First-principles data

## HfSiO4 in Cmmm, (010) surface, 13.0 Å film
r²SCANh results
valence band maximum below the vacuum level: 8.14 eV

## trigonal ordered InSb0.75As0.25 in P3m1, No. 156, point defect Sn_In (site 4 of 4), 1 in every 16 substituted
PET-OMat-S (machine-learned potential) results
substitution energy E_sub: 0.32 eV

## monoclinic ZnAl6SiN8 in Pm, No. 6, point defect Al_i^×, supercell size: 32 atoms, reference: pure elements
r²SCAN results
remark: doubtful
formation enthalpy: 7.76 eV

## rhombohedral InSbSe3 in R3m, No. 160
r²SCAN+D3(BJ) results
volume: 26.3 Å³/atom

## cubic TaRu3 in Pm-3m, No. 221
PBEsol results
a: 3.854 Å
ρ_calc: 14.04 g/cm³
mean nearest-neighbor separation: 2.725 Å
shortest interatomic distance: 2.725 Å

## orthorhombic Hg2ZnTe3 in Imm2, No. 44
LDA results
calculated electronic band gap: 0.00 eV

## Nb3B2 in P4/mbm
WC results
DOS within ~0.4 eV of EF: 0.320 states/eV per atom

## chalcopyrite CuBS2
LDA results
remark: doubtful: it includes the strain energy of another functional's geometry
heat of formation: -0.54 eV atom⁻¹

## ordered HfTe1.75Se0.25, 2D form
HSE06 results
remark: doubtful: it includes the strain energy of another functional's geometry
E_mix (reference: HfSe2 and HfTe2 sheets of the same type): -0.864 meV/atom

## trigonal ordered GaSe0.5S0.5 in P3m1, No. 156, 2D form, 3-layer-thick film
PBE+D3(BJ) results
remark: doubtful
EA: 4.53 eV

## Cr2Se3 in R-3, neutral O interstitial, 30-atom cell, Se-rich
r²SCAN results
remark: doubtful: it includes the strain energy of another functional's geometry
formation enthalpy: 0.07 eV

## rhombohedral SnSb2S2Te2 in R3m, No. 160
rev-vdW-DF2 results
volume: 28.2 Å³/atom

## InBr in Cmcm
PBE results
a: 4.627 Å
b: 12.68 Å
lattice parameter c: 4.668 Å
experiment: a = 4.46, b = 12.39, c = 4.73 Å (diffraction, on the paper's own axes)

## diamond-cubic germanium, point defect V_Ge^×, supercell size: 54 atoms, reference: pure elements
Tersoff (force field) results
formation enthalpy: 3.61 eV
experiment: Ge (Fd-3m): vacancy formation energy 192.9 kJ/mol

## MoP2 in C2/m, (100) surface, 7.4 Å film
PBE results
mean nearest-neighbor separation: 2.420 Å
height difference between the highest and lowest nuclei in the film: 5.630 Å
shortest interatomic distance: 2.283 Å

## rhombohedral ordered Mg0.5Cd0.25Zn0.25S in R3m, No. 160, point defect Sb_S (next to 1 Mg and 3 Zn), 1 in every 16 substituted
PBEsol results
substitution energy E_sub: 2.98 eV

## rhombohedral ordered LiTa0.5Nb0.5O3 in R3, No. 146
PBEsol results
ρ_calc: 5.762 g/cm³
mean nearest-neighbor separation: 1.947 Å
a: 5.199 Å
lattice parameter c: 14.17 Å
mean interatomic distance between niobium and its 6 nearest neighbouring atoms: 2.002 Å
mean interatomic distance between tantalum and its 6 nearest neighbouring atoms: 2.000 Å

## hexagonal tungsten disulphide (WS2) in P63/mmc, No. 194
PET-MAD-S 1.6+D3(BJ) (machine-learned potential) results
heat of formation: -1.01 eV atom⁻¹
experiment: formation enthalpy -259.4 kJ/mol (thermochemical tables)

## (11-20) 2H-aluminum nitride surface, film thickness 6.3 Å
HSE06@PBE results
valence band maximum below the vacuum level: 6.75 eV
experiment: AlN (P63mc): ionisation energy 9.5 eV (air-exposed epitaxial film, unchanged after sputter and anneal, synchrotron ARUPS)

## rhombohedral InAlS3 in R32, No. 155
PBEsol results
volume: 19.5 Å³/atom

## Li4Ag8Zn3Ga in Pm-3m
SevenNet-0 (machine-learned potential) results
Hill-averaged shear modulus GH: 10.15 GPa
modulus of elasticity (Hill average): 29.02 GPa
highest zone-center phonon frequency of the computed cell: 281.7 cm-1
E_mix (ref. LiAg2Ga and LiAg2Zn, both Fm-3m): -3.488 meV/atom
polycrystalline Poisson's ratio ν (Hill average): 0.429

## InGaN2 in I-42d, Cd substituting for Ga, 1 in 8
r²SCAN results
remark: doubtful
calculated widest band gap in the vicinity of the Fermi level: 0.428 eV
experiment: In0.5Ga0.5N (alloy, wurtzite, P63mc): band gap 1.75 eV (film, 295 K, optical absorption)

## Pb3CdTe4 in R-3m, (11-20) surface, 9.0 Å film
PBE results
EA: 3.59 eV

## MgHgTe2 in R3m, (11-20) surface, 4.6 Å film
LDA results
valence band maximum below the vacuum level: 5.70 eV